Computed values

A15 Mo3Ga | PET-OMATPES (a learned potential that was trained on r²SCAN), at its own relaxed structure and not DFT's | V/N: 15.1 Å³/atom; vs measured: volume 15.11 Å³/atom (300 K, diffraction)
rock-salt HoN | revTPSS | V/N: 14.3 Å³/atom; vs measured: volume 14.47 Å³/atom (diffraction)
PtS (space group P42/mmc) | LDA | V/N: 17.9 Å³/atom; vs measured: volume 18.36 Å³/atom (diffraction)
mullite-type BiMn2O5 | SCAN | V/N: 11.5 Å³/atom; vs measured: volume 11.59 Å³/atom (diffraction)